LDA gives h-tungsten(VI) oxide [P6/mmm] (at 3 GPa) an orientationally averaged effective hole mass (harmonic average) of 1.839 m₀.

r²SCAN predicts that a 2D sheet of Hf3 Se4 Te4 Zr1 has an electron affinity of 4.82 eV.

PBEsol gives Al1 As2 In4 P3 [R3m] a mass density of 4.763 g/cm3, a mean nearest-neighbour distance of 2.522 Å, a length of lattice vector a of 4.153 Å, a unit-cell parameter c of 51.04 Å and a mean Al-site bond distance (CN = 4) of 2.475 Å.

When YCo4B (P6/mmm) is measured, the volume is 12.54 Å³/atom (diffraction). PBEsol gives YCo4B [P6/mmm] an atomic volume of 11.9 Å³ per atom.

PBE predicts that Hf2 O8 Sn1 Zr1 [Cmmm] (at 1.5 GPa) has a longest Zr bond length in the first coordination shell of 2.116 Å and a ΔV/V of -0.756 %.

SevenNet-0 (machine-learned potential) predicts that Co1 Ge1 Pd1 [P4/nmm] has a formation energy per atom of -0.42 eV per atom.

PBEsol predicts that O10 Sb2 Ta1 V1 [Amm2] has a formation energy per atom of -1.86 eV per atom.

PBEsol+D3(BJ) predicts that Au1 Sb2 Sn2 [Aea2] has a computed Eg of 0.00 eV.

PBE predicts that Ni1 Si3 Ti1 Zr1 [Amm2] (remark: doubtful: it includes the strain energy of another functional's geometry) has a formation energy per atom of -0.52 eV per atom.

When unstrained GaPO4 (P3121) is measured, the band gap is 7.1 eV. HSE06@PBE predicts that quartz-type gallium phosphate (-1.2% biaxial strain parallel to (0001)) has a computed minimum direct energy gap of 6.478 eV.

RPBE predicts that TlAlPAs [P3m1] (on the lattice of InAlPAs) has a lowest q = 0 optical phonon frequency ν_opt (minus sign if imaginary) of 47.17 cm^-1.

r²SCAN predicts that F9 Fe2 Rb3 Zn1 [P6₃/mmc] has a magnetic moment per atom of 0.53 Bohr magnetons per atom.